DFT results

Formula; Space group; Case; Functional; Remark; Result; lab value
Ni2MnFe; P-6m2; 2 + 2 superlattice; WC; doubtful: it includes the strain energy of another functional's geometry; formation energy 0.03 eV per atom; -
orthorhombic AlGaIn2As2P2; Pmm2; 1/1 SL; GLLB-SC; -; calculated band gap 1.67 eV; -
InGaS2; -; sheet, two layers, turned 180°, S over Ga; PET-OMat-S+D3(BJ) (machine-learned potential); -; binding energy of the two layers 0.281 J/m²; -
MgCdTe2; P-4m2; -; mBJ; -; hole mass (harmonic mean over directions) 0.421 m_e; -
BiInPBr; -; ultrathin sheet, bilayer, one layer rotated by 180°, Bi directly above Br; PBE+D3(BJ); doubtful; work function 4.92 eV; -
monoclinic Zn2Cd4Se3S3; Pm; 1/1 SL; PBEsol; -; hole mass (harmonic mean over directions) 0.224 m_e; -
TaS2; -; ultrathin sheet; LDA; -; work function 5.32 eV; -
HfTe2; -; ultrathin sheet, 2L, parallel, top-layer Te over bottom-layer Hf; LDA; -; work function 4.99 eV; -
tetragonal GaSc2N3; I4/mmm; -; PBEsol; -; formation energy -1.40 eV per atom; -
ZrS2; -; ultrathin sheet, two monolayers stacked with a 180° twist, sulfur above sulfur; LDA (VWN); -; calculated band gap 0.82 eV; -
rhombohedral PdBrCl; R-3m; 2/2 SL; vdW-DF-cx; -; formation energy -0.48 eV per atom; -
triclinic NiNbZrHfSi4; P1; 2/2 SL; PET-OMat-S (machine-learned potential); -; volume 15.7 Å³ per atom; -
trigonal NiCoTe4; P-3m1; 2/2 SL; r2SCAN; doubtful: it includes the strain energy of another functional's geometry; formation energy -0.19 eV per atom; -
trigonal GaIn3TeSeS2; P3m1; 1/1 SL; PBE+D3(BJ); -; hole mass (harmonic mean over directions) 0.203 m_e; -
Ga4Sb3As; Cm; -; LDA; -; volume 26.4 Å³ per atom; -
cubic HfO2; -; -; PBEsol; -; volume 10.7 Å³ per atom; volume = 11.15 Å³/atom (diffraction)